DFT results

With DFT-PBEsol, we obtain for trigonal CoCu₂ in P-3m1, No. 164 (under 4 GPa) a magnetic moment per atom of 0.51 Bohr magnetons per atom.
Calculations on monoclinic TiSi₂O₆ in C2, No. 5 with DFT-PBE yield a shortest O–neighbor distance in the first coordination shell of 1.630 Å and a longest O bond length in the first coordination shell of 1.814 Å.
In the lab, unstrained SnTiO3 (R-3) shows a band gap of 1.82 eV (powder, diffuse reflectance). Calculations on cubic perovskite SnTiO₃ (in the unit cell of PbTiO₃) with r²SCAN+rVV10 yield a computed electronic band gap of 1.28 eV.
Measurements on Ag3AsSe3 (R3c) at ambient pressure find a volume of 23.06 Å³/atom (diffraction). Calculations on Ag3AsSe3 in R3c (at 4.5 GPa) with PET-MAD-S 1.6 (machine-learned potential) yield a mean atomic volume of 21.0 Å³/atom.
Experimentally, unstrained CrO3 (Ama2) has an optical gap of 2.0 eV (crystalline). Calculations on CrO3 in Ama2 (-0.75% uniaxial strain along [001]) with DFT-HSE06 (remark: doubtful: the step to a band edge, which was taken from another method's bands, may not hold here) yield a computed direct gap Eg,dir of 3.330 eV.
Calculations on trigonal ZrNb₂N₃ in P-3m1, No. 164 with PET-OMat-S (machine-learned potential) yield a heat of formation of -1.22 eV/atom.
With DFT-PBEsol, we obtain for orthorhombic Nb₂ZrTiO₈ in Pmm2, No. 25 (remark: doubtful) a magnetic moment per atom of 0.16 Bohr magnetons per atom.
Calculations on orthorhombic Ba₃ZrSn₂O₉ in Pmmm, No. 47 (in the unit cell of Ba₃ZrTi₂O₉) with DFT-PBE yield a mean nearest-neighbor separation of 2.212 Å and a ⟨dNN⟩ (Sn site, 5-fold coordination) of 2.046 Å.
With DFT-r2SCAN, we obtain for orthorhombic VGeSi in Fdd2, No. 43 (ε_[100] = -0.75%, uniaxial) a mean atomic volume of 13.4 Å³/atom.
As measured, GaN (P63mc) has a band gap of 3.39 eV (2H, 300 K). Calculations on wurtzite GaN in P63mc with B3LYP yield a computed direct gap Eg,dir of 3.454 eV.
In experiments on LaCu2 (P6/mmm), the volume is 20.76 Å³/atom (diffraction). With DFT-PBEsol, we obtain for hexagonal LaCu₂ in P6/mmm, No. 191 a mean atomic volume of 19.8 Å³/atom.
With DFT-PBEsol, we obtain for TaMoS3Se in P3m1 (remark: doubtful: it includes the strain energy of another functional's geometry) a heat of formation of -1.01 eV/atom.
Calculations on tetragonal Ti₂CTe₂ in I4/mmm, No. 139 with DFT (LDA) yield a B0 of 58 GPa.
With DFT-PBEsol, we obtain for tetragonal CoNi₂Al₃ in P4/mmm, No. 123 ((001) in-plane biaxial strain of +2%, no out-of-plane cell relaxation) a magnetic moment per atom of 0.07 Bohr magnetons per atom.
Calculations on monoclinic MgZnO₂ in Cm, No. 8 with DFT-PBEsol yield a heat of formation of -2.06 eV/atom.
Calculations on tetragonal CoCuAl in I4mm, No. 107 with RPBE yield a mean Fermi speed of 3.723 10⁵ m/s.